Formula; Space group; System; experiment; Method; Remark; Result
ordered Mg0.5Zn0.5O; P3m1; m/n superlattice, m = 1, n = 1; Mg0.5Zn0.5O (alloy): band gap = 4.5 eV (film); DFT-r2SCAN; -; calculated band gap 2.30 eV
LiGeP; R3m; -; -; PET-OMAD-S (machine-learned potential); -; bulk modulus B 45 GPa
Ni8B3C; P422; -; -; DFT-PBEsol; without LO-TO splitting; ω_max(Γ) 562 cm^-1
TiNiPtAl; F-43m; -; -; DFT (LDA); -; "average DOS within approximately ±0.2 eV of the Fermi level 0.849 states/eV per atom; Fermi-surface average of v_F 2.927 10⁵ m/s"
Sn2Bi2STe4; P-3m1; -; -; r²SCAN+rVV10; -; average volume per atom 31.8 A^3/atom
Mg2In2Se5; P-3m1; -; -; PET-MAD-S 1.6+D3(BJ) (machine-learned potential); -; bulk modulus B 41 GPa
Al4SbBi3; P-43m; -; -; DFT-PBEsol; without LO-TO splitting; ω_max(Γ) 318 cm^-1
beta-Bi2Ti4O11; -; +0.5% axial strain in the [010] direction; unstrained Bi2Ti4O11 (C2/m): volume = 12.24 Å³/atom (diffraction); PET-OMAD-S (machine-learned potential); -; average volume per atom 12.1 A^3/atom
Ba4BiSbO8; Cmmm; -; -; BEEF-vdW; -; average volume per atom 18.3 A^3/atom
chalcopyrite CuAlS2; -; (110) biaxial strain, ε_∥ = +3%, ε_⊥ = 0; -; DFT-HSE06; -; "mean nearest-neighbor separation 2.312 Å; shortest Al–neighbor distance in the first coordination shell 2.290 Å; longest Al bond length in the first coordination shell 2.302 Å"
BaAu2O4; I4_1/a; +1.2% axial strain in the [001] direction; -; r²SCAN+D3(BJ)-ATM; -; calculated E_g (direct) 1.841 eV
NbMo4Si; Amm2; -; -; DFT-HSE06; -; lowest Γ-point phonon frequency excluding acoustic modes (imaginary reported as negative) 113.5 cm^-1
Hf2GaSb3; P-4m2; -; -; PET-OMAD-S (machine-learned potential); -; average volume per atom 21.6 A^3/atom
Zr2Co; I4/mcm; -; formation enthalpy = -79.19 kJ/mol (298 K, direct synthesis calorimetry); DFT-r2SCAN; -; ΔH_f -0.18 eV/atom
BaK2HfSe3S; P1; -; -; BEEF-vdW; -; ΔH_f -1.58 eV/atom
Pb3Zn3Se5Te; P3m1; -; -; DFT-PBEsol; without LO-TO splitting; ω_max(Γ) 207 cm^-1